* D019 LaAl3: PBEsol E_form -0.44 eV per atom [measured: formation enthalpy -0.456 eV/atom (powder, direct calorimetry)]
* CaSb2 [P21/m]: PBEsol (remark: doubtful: it includes the strain energy of another functional's geometry) E_form -0.65 eV per atom
* 2H-Si0.5Ge0.5: r2SCAN E_form 0.03 eV per atom
* Rh3Cu2Pd [P-62m]: revPBE (remark: doubtful: it includes the strain energy of another functional's geometry) E_form 0.10 eV per atom
* CoNi2PdSi8 [Pmm2]: LAK (remark: doubtful: it includes the strain energy of another functional's geometry) E_form -0.13 eV per atom
* InPbI3 [Cmcm]: AM05 E_form -0.61 eV per atom
* alpha-cristobalite GeO2 [P41212]: PBEsol E_form -1.63 eV per atom [measured: GeO2 (phase not stated): formation enthalpy -551 kJ/mol (298 K)]
* GeBiSbTe4 [R3m]: PBEsol (remark: doubtful: it includes the strain energy of another functional's geometry) E_form -0.14 eV per atom
* ordered Zr0.5Ti0.5Se2 [Cmmm]: MACE-MPA-0 (machine-learned potential) E_form -1.07 eV per atom
* RuNiAl2 [P4/mmm]: PBE E_form -0.69 eV per atom
* ordered InSe0.5S0.5 [R3m]: PBEsol+D3(BJ) (remark: doubtful: it includes the strain energy of another functional's geometry) E_form -0.55 eV per atom
* In4Se3S [Pmn21]: PBE+D3(BJ) E_form -0.50 eV per atom
* Hf3S5Te [R3]: SevenNet-l3i5 (machine-learned potential) (remark: doubtful: it includes the strain energy of another functional's geometry) E_form -1.44 eV per atom
* SnHf2O6 [C222]: PBEsol E_form -2.64 eV per atom
* SbAsS3 [Pmn21]: PBE+D3(BJ) E_form -0.28 eV per atom
* ScGe2SbSe5 [P3m1], sheet, 1 layer: PBE (remark: doubtful: it includes the strain energy of another functional's geometry) E_form -0.62 eV per atom
* MgTiAgTl [F-43m]: RPBE (remark: doubtful: it includes the strain energy of another functional's geometry) E_form 0.10 eV per atom
* LiGaVS4 [Imma]: PBE (remark: doubtful: it includes the strain energy of another functional's geometry) E_form -0.79 eV per atom
* NbMoReS6 [Cm]: PBE+D3(BJ) E_form -1.01 eV per atom
* PtGe2 [Pnnm]: PET-OMat-S (machine-learned potential) E_form -0.35 eV per atom
* BaCa2As2 [Cmc21]: PBEsol E_form -1.15 eV per atom
* ordered Ba0.75Sr0.25CoO3 [Pm]: PBEsol E_form -1.92 eV per atom
* MgZnSn2O6 [Pmc21]: r2SCAN (remark: doubtful: it includes the strain energy of another functional's geometry) E_form -2.04 eV per atom
* ordered Sn0.5Si0.5Ge2N4 [C2/m]: RPBE (remark: doubtful: it includes the strain energy of another functional's geometry) E_form 0.21 eV per atom
* Bi4Sb4SeSTe10 [P1]: SevenNet-l3i5+D3(BJ) (machine-learned potential) E_form -0.21 eV per atom
* CdO [Fm-3m]: PBE+D3 (remark: doubtful: it includes the strain energy of another functional's geometry) E_form -1.05 eV per atom [measured: formation enthalpy -259.4 kJ/mol, or -1.344 eV/atom (298 K)]
* Ta2O5 [Cmmm]: PBE (remark: doubtful: it includes the strain energy of another functional's geometry) E_form -2.80 eV per atom [measured: Ta2O5 (β): formation enthalpy -489 kcal/mol (powder, 298.15 K, combustion bomb calorimetry)]
* Pt3Zn3Sn2 [Pmm2]: optB88-vdW E_form -0.17 eV per atom
* La3YSe4 [Pm-3m]: vdW-DF E_form -1.94 eV per atom
* GaAl3P3As [R3m]: PET-MAD-S 1.6+D3(BJ) (machine-learned potential) E_form -0.63 eV per atom
* Ti3W3Al2C4 [P-3m1]: PET-OMat-S (machine-learned potential) E_form -0.39 eV per atom
* ordered Ga0.5Al0.5P [Pmc21]: PET-MAD-S 1.6 (machine-learned potential) E_form -0.62 eV per atom